Computed values

HfSnO4 [Pmmm, orthorhombic]
functional: r²SCAN
volume: 12.3 Å³/atom

Cs4RbCuO2Te [P4/mmm, tetragonal]
functional: r²SCAN
volume: 36.8 Å³/atom

AgAlGeSe2S2 [C2, monoclinic]
functional: LDA
volume: 22.0 Å³/atom

β-cristobalite SiO2 [I-42d, tetragonal]
functional: HSE
volume: 15.4 Å³/atom
expt.: SiO2 (P3221): volume 12.56 Å³/atom (diffraction)